First-principles data

CdI2-type nickel dioxide by r2SCAN+rVV10 -> volume per atom 9.6 A^3/atom
RuCoNi<sub>2</sub>Si<sub>8</sub> (space group R-3m) by GFN1-xTB (tight binding) -> volume per atom 14.9 A^3/atom
Co3Ru (space group P-6m2) by r2SCAN+rVV10 -> magnetic moment per atom 1.29 μB/atom
La2MoO6 (space group I-42m) by GW (G0W0@HSE06) -> calculated band-gap energy 5.96 eV; vs experiment: band gap 3.65 eV (powder, absorption edge from reflection spectrum)